First-principles data

* Rb2Mn7Se8 (C2): r2SCAN+rVV10 calculated least direct gap 2.05 eV
* CaCuN (P42/mmc): r2SCANh calculated least direct gap 1.21 eV, density 4.30 g/cm³, energy above competing phases -74 meV/atom
* LiMn2FeO4 (No. 82): HSE06 calculated least direct gap 2.64 eV
* La2MoO6 (No. 5): HSE06 calculated least direct gap 5.03 eV, density 5.50 g/cm³ [experiment: La2MoO6 (I-42m): band gap = 3.65 eV (powder, absorption edge from reflection spectrum)]
* K3Zn(NO3)Cl4 (No. 62): HSE06 calculated least direct gap 5.48 eV
* P4N4Cl8 (No. 82): r2SCAN+rVV10 calculated least direct gap 4.47 eV
* CeSnSe4 (Imm2): HSE06 calculated least direct gap 1.48 eV
* AgAuF6 (No. 142): HSE06 calculated least direct gap 1.56 eV, calculated band gap with spin-orbit coupling 1.54 eV
* NaLaTi2O6 (sodium lanthanum titanate) (No. 155): HSE06 calculated least direct gap 3.73 eV, density 5.15 g/cm³
* CsCl-type rubidium bromide (No. 221): HSEsol calculated least direct gap 5.41 eV, density 4.07 g/cm³, energy above competing phases 30 meV/atom [experiment: RbBr (cubic, Fm-3m): density = 3.35 g/cm³ (298 K); RbBr (rocksalt, Fm-3m): band gap = 7.4 eV]
* LiCu2PS4 (No. 7): HSE06 calculated least direct gap 2.83 eV
* BaPb(CO3)2 (No. 31): HSE06 calculated least direct gap 5.51 eV
* CsHg2Cl3 (No. 123): HSE06 calculated least direct gap 1.95 eV
* SbO(PO4) (No. 15): HSE06 calculated least direct gap 4.84 eV
* FeGe4P4 (P1): HSE06 calculated least direct gap 1.87 eV
* Li9Ag3Bi4 (P-43m): HSE06 calculated least direct gap 0.14 eV
* Li6NbPS8 (P-42m): HSE06 calculated least direct gap 3.17 eV
* alpha-cesium chloride (No. 221): HSE06 calculated least direct gap 6.53 eV [experiment: band gap = 8.1 eV]
* NiMnCr2O6 (No. 146): r2SCAN+U calculated least direct gap 1.31 eV
* KInZrS4 (P21/m): PBE calculated least direct gap 1.06 eV
* tetragonal SrC2 (I4/mmm): HSE06 calculated least direct gap 3.80 eV
* CrMoCl6 (No. 162): HSE06 calculated least direct gap 3.65 eV, density 2.36 g/cm³
* CsRbKAs7 (No. 1): HSE06 calculated least direct gap 2.35 eV
* RhSeI (No. 186): HSE06 calculated least direct gap 1.51 eV
* MgIn2Po4 (No. 82): HSE06 calculated least direct gap 0.90 eV
* Na2B3 (I4/mmm): HSE06 calculated least direct gap 1.79 eV
* CrVOF5 (No. 4): PBE calculated least direct gap 0.82 eV
* BaV(PO4)2 (No. 12): HSE06 calculated least direct gap 3.16 eV
* FrRbAl2F8 (No. 123): r²SCAN calculated least direct gap 6.74 eV
* Mg8O7(OH)2 (No. 2): r2SCAN+rVV10 calculated least direct gap 5.16 eV
* TiCl2F (No. 131): HSE06+D3 calculated least direct gap 2.86 eV, density 2.86 g/cm³
* Na2SrBi2O5 (No. 1): HSE06 calculated least direct gap 3.24 eV